Task: estimate the DFT (LDA) result for ZrRuTe (F$\bar{4}$3m) (+1.6% uniaxial strain along [111]).
Answer: calculated direct gap E$_{g}$,dir 1.167 eV

Task: estimate the mBEEF result for Rb5LiSOTe (P4mm).
Answer: calculated direct gap E$_{g}$,dir 1.663 eV

Q: What does hybrid DFT (HSE06) give for Rb2Li2SSe (P4mm)?
A: The calculated direct gap E$_{g}$,dir is 3.745 eV.

Task: estimate the r2SCAN0 result for gamma′-gallium selenide.
Answer: calculated direct gap E$_{g}$,dir 2.631 eV
Experiment gives GaSe (ε, P-6m2) a smallest direct gap of 2.13 eV (single crystal, 4.2 K, magneto-optical absorption).

Q: What does DFT (LDA) give for wurtzite beryllium telluride (at 4 GPa)?
A: The calculated direct gap E$_{g}$,dir is 2.872 eV.
When BeTe (F-43m) at ambient pressure is measured, the smallest direct gap is 4.2 eV.

Task: estimate the DFT (LDA) result for Mg$_{3}$Hg$_{2}$Te$_{5}$ (R3m) (at 1 GPa).
Answer: calculated direct gap E$_{g}$,dir 0.483 eV

Task: estimate the hybrid DFT (HSE06) result for half-Heusler LuNiSb (F-43m) (at 4 GPa).
Answer: calculated direct gap E$_{g}$,dir 1.679 eV

Q: What does hybrid DFT (HSE06) give for K$_{2}$PdF$_{3}$Br (Amm2)?
A: The calculated direct gap E$_{g}$,dir is 2.669 eV.

Q: What does evGW@r2SCAN give for K$_{2}$HfCl$_{2}$I$_{4}$ (C2/m) (+2.4% uniaxial strain along [001])?
A: The calculated direct gap E$_{g}$,dir is 5.090 eV.

Task: estimate the hybrid DFT (HSE06) result for beryllium selenide (P4$_{2}$/mnm).
Answer: calculated direct gap E$_{g}$,dir 4.313 eV
As measured, BeSe (zincblende, F-43m) has a smallest direct gap of 5.5 eV (direct gap at zone centre).

Task: estimate the DFT-PBEsol result for In$_{2}$AlGa$_{3}$As$_{6}$ (P1) (on the lattice of In2AlGa3P6).
Answer: calculated direct gap E$_{g}$,dir 1.015 eV

Task: estimate the hybrid DFT (HSE06) result for CdZn4O5 (C2/m).
Answer: calculated direct gap E$_{g}$,dir 2.490 eV

Q: What does DFT (r2SCAN) give for K2ZnPbO4 (P2/m) (on the lattice of K2CdPbO4)?
A: The calculated direct gap E$_{g}$,dir is 1.253 eV.

Task: estimate the DD-PBE0 result for Mg$_{2}$Hg$_{2}$S$_{3}$Se (P3m1).
Answer: calculated direct gap E$_{g}$,dir 1.293 eV

Task: estimate the GW (G0W0 from r2SCAN) result for hcp Ar (P63/mmc) (at 4 GPa).
Answer: calculated direct gap E$_{g}$,dir 13.48 eV
Measurements on Ar (fcc, Fm-3m) at ambient pressure find a band gap of 14.2 eV.

Q: What does GFN1-xTB (tight binding) give for B$_{4}$N$_{3}$P (Cm) (-1.5% biaxial strain in the (001) plane)?
A: The calculated direct gap E$_{g}$,dir is 3.420 eV.

Q: What does r2SCANh+SOC give for MgLaCuP$_{2}$ (P3m1)?
A: The calculated direct gap E$_{g}$,dir is 1.942 eV.

Task: estimate the DFT-PBEsol result for BaSiF6 (Fm-3m) (+3% biaxial strain in the (001) plane).
Answer: calculated direct gap E$_{g}$,dir 6.808 eV

Task: estimate the TASK result for Be$_{2}$Si$_{2}$P$_{3}$Sb (C2) (on the lattice of Be2Si2P3As).
Answer: calculated direct gap E$_{g}$,dir 1.248 eV

Q: What does HSEsol give for cotunnite hafnium oxide (Pnma) (-2% uniaxial strain along [010])?
A: The calculated direct gap E$_{g}$,dir is 4.637 eV.
Experiment gives unstrained HfO2 (phase not stated) a smallest direct gap of 5.9 eV.

Q: What does DD-r2SCANH give for Cs$_{2}$HgSiSe$_{4}$ (I$\bar{4}$)?
A: The calculated direct gap E$_{g}$,dir is 2.938 eV.

Task: estimate the hybrid DFT (HSE06) result for CsLi$_{2}$VO$_{4}$ (I$\bar{4}$2m).
Answer: calculated direct gap E$_{g}$,dir 5.226 eV

Task: estimate the DFT (r2SCAN) result for trigonal cesium nonachlorodibismuthate.
Answer: calculated direct gap E$_{g}$,dir 3.488 eV
When Cs3Bi2Cl9 (Pnma) is measured, the smallest direct gap is 4.42 eV (295 K, continuum onset).

Q: What does hybrid DFT (HSE06) give for GaAl$_{3}$N$_{4}$ (R3m) (+2% biaxial strain in the (0001) plane, other dimensions held)?
A: The calculated direct gap E$_{g}$,dir is 4.223 eV.
In the lab, Al0.75Ga0.25N (alloy, wurtzite, P63mc) shows a band gap of 5.25 eV (film, 300 K, deep-UV photoluminescence).